DFT results

Calculations on Hf2ZrCN2 [Imm2] with DFT-LDA (remark: doubtful: it includes the strain energy of another functional's geometry) yield an enthalpy of formation of -1.84 eV/atom.
With GGA-PBEsol, we obtain for GaMn2AgTe4 [I-42m] (remark: not the ground state) a D(E) averaged from about 0.2 eV below to about 0.2 eV above EF of 0.197 states/eV per atom, a spin polarization near the Fermi level of -11.65 % and a largest single-site spin moment (m_max) of 4.285 μ_B.
With HISS, we obtain for Pd2ZrY [Amm2] a calculated energy gap of 0.00 eV.
Calculations on NbCsNa2O4 [I-42m] (-2% biaxial strain parallel to (001)) with vdW-DF3-opt2 yield a volume of 17.6 A^3/atom.
Calculations on Cu3IrHgMg [R3m] with HISS yield a volume of 15.0 A^3/atom.
With HSE, we obtain for CuLaO2 [P63/mmc] an enthalpy of formation of -2.49 eV/atom.
Calculations on SnAlSc [Cmcm] with r²SCAN yield an EPC constant λ of 0.374 and an electronic mean free path ℓ at 300 K of 8.035 nm.
Calculations on ZnPt3V2 [P4/mmm] with r²SCAN yield a unit-cell parameter a of 2.729 angstrom, a unit-cell parameter c of 11.33 angstrom, a crystal density of 14.81 g/cm³, a nearest-neighbor distance averaged over all atoms of 2.682 angstrom and a mean V–neighbor distance (12 nearest neighbors) of 2.705 angstrom.
With AM05, we obtain for Ga2Ag2S3Te [C2] (-0.75% biaxial strain parallel to (010)) an E(ε) − E(0) of 0.612 meV atom⁻¹ and an avg. in-plane stress (+ = tension) of -0.515 GPa.
Calculations on Zr6AuGa [Pm-3] with GGA-PBEsol yield a lowest zone-center optical phonon frequency (negative if imaginary) of 101.1 1/cm, an EPC constant λ of 0.591 and an electronic mean free path ℓ at 300 K of 5.037 nm.
With Stillinger-Weber (force field), we obtain for coloradoite (mercury(II) telluride) a volume of 33.7 A^3/atom. When HgTe (F-43m) is measured, the volume is 33.70 Å³/atom (diffraction).
With PET-OMat-S+D3(BJ) (machine-learned potential), we obtain for Zn3Mg3S2Te4 [P1] an enthalpy of formation of -0.74 eV/atom.